Computed values

Calculations on ZnFeCrO$_4$ spinel (Imma) with DFT-r2SCAN yield a formation enthalpy of -1.96 eV per atom.
Calculations on Zr$_2$CS (R$\bar{3}$m) with DFT-r2SCAN yield a formation enthalpy of -1.51 eV per atom.
With DFT-r2SCAN, we obtain for CaPd$_3$Al$_2$ (P6/mmm) a formation enthalpy of -0.87 eV per atom.
With DFT-r2SCAN, we obtain for K$_5$Na$_2$O$_2$F$_3$ (I4/mmm) a formation enthalpy of -2.06 eV per atom.
Calculations on MoCl$_3$ (Pmmn) with DFT-PBE yield a formation enthalpy of -0.95 eV per atom. As measured, MoCl3 (phase not stated) has a formation enthalpy of -92.5 kcal/mol (298 K).
Calculations on LiCu3S2 (P1) with DFT-r2SCAN yield a formation enthalpy of -0.47 eV per atom.
Calculations on SrZnSi$_2$O$_6$ (P1) with DFT-PBE yield a formation enthalpy of -2.54 eV per atom.
With DFT-r2SCAN, we obtain for TiVCoB2 (Cmmm) a formation enthalpy of -0.75 eV per atom.
Calculations on YGeB (I4$_1$md) with DFT-r2SCAN yield a formation enthalpy of -0.53 eV per atom.
Calculations on TiNbO$_2$ (R$\bar{3}$m) with DFT-PBE yield a formation enthalpy of -2.27 eV per atom.
Calculations on PdBiSb (P213) with DFT-r2SCAN yield a formation enthalpy of -0.26 eV per atom.
Calculations on MgCl$_2$ (Fm$\bar{3}$m) with vdW-DF-cx yield a formation enthalpy of -1.75 eV per atom. As measured, MgCl2 (chlormagnesite, R-3m) has a formation enthalpy of -641.3 kJ/mol (298.15 K).
Calculations on La2SnCl2 (P-3m1) with DFT-PBE yield a formation enthalpy of -1.66 eV per atom.
With DFT-r2SCAN, we obtain for NiZrSe2 (P3m1) a formation enthalpy of -1.11 eV per atom.
With r2SCAN+rVV10, we obtain for TiTa$_3$Nb$_3$Mo (Pmm2) a formation enthalpy of -0.01 eV per atom.
Calculations on YIr5 (P6/mmm) with DFT-r2SCAN yield a formation enthalpy of -0.30 eV per atom.
Calculations on LaPtAsO6 (P312) with DFT-r2SCAN yield a formation enthalpy of -1.89 eV per atom.
With r2SCAN+U, we obtain for LaCoO$_3$ (Pnma) a formation enthalpy of -2.54 eV per atom. Measurements on LaCoO3 (R-3c) find a formation enthalpy of -1232 kJ/mol, or -2.554 eV/atom (powder, 298.15 K, acid solution calorimetry).
Calculations on Li$_5$MnN$_4$ (Pmmn) with DFT-PBE yield a formation enthalpy of -0.53 eV per atom.
Calculations on Mn$_3$Fe$_2$CoAs$_3$ (Amm2) with DFT-PBE yield a formation enthalpy of -0.19 eV per atom.
Calculations on Ti6AlGeH2 (Fm-3m) with DFT-r2SCAN yield a formation enthalpy of -0.45 eV per atom.
With r2SCAN+U+rVV10, we obtain for AgF4Mn (P-1) a formation enthalpy of -2.23 eV per atom.
With DFT-PBE, we obtain for ZrTi$_2$O$_3$ (P$\bar{6}$2m) a formation enthalpy of -2.54 eV per atom.
Calculations on LuTaO$_4$ (P2$_1$) with DFT-HSE06 yield a formation enthalpy of -3.29 eV per atom.